TiHf2O6 [P21/c, No. 14]
functional: HSE
calculated bandgap energy: 4.4 eV

SnCdSbP [Cc, No. 9]
functional: HSE
calculated bandgap energy: 0.5 eV

InMgCuTe3 [I-42d, No. 122]
functional: HSE
calculated bandgap energy: 1.5 eV

HfLiON [I41md, No. 109]
functional: r2SCAN+rVV10
calculated bandgap energy: 2.9 eV

Pb4AuCs3 [Pmmn, No. 59]
functional: HSE
calculated bandgap energy: 0.9 eV

InSb, spin polarization neglected
functional: r2SCAN+rVV10
calculated bandgap energy: 0.1 eV
measured: InSb (sphalerite, F-43m): band gap = 0.17 eV (300 K, direct)

SnCaO3 [C2/m, No. 12]
functional: HSE
calculated bandgap energy: 4.3 eV
measured: SnCaO3 (Pnma): optical gap = 4.44 eV (at an unstated temperature)

ZrCu4Te4 [P-43m, No. 215]
functional: HSE
calculated bandgap energy: 2.0 eV